DFT results

* Al5N2P3 (space group R3m): PET-OMat-S (machine-learned potential) mean atomic volume 16 Å³ per atom
* orthorhombic Li2GeS3 (space group Imm2): PET-OMAD-S (machine-learned potential) mean atomic volume 20 Å³ per atom
* tetragonal Zr5Mo2 (space group I4/mmm): optB86b-vdW mean atomic volume 20 Å³ per atom
* Li (space group Im-3m), +2.4% uniaxial strain along [001]: PET-OMAD-S (machine-learned potential) mean atomic volume 20 Å³ per atom [experiment: unstrained Li (Im-3m): volume = 21.05 Å³/atom (20 K, diffraction)]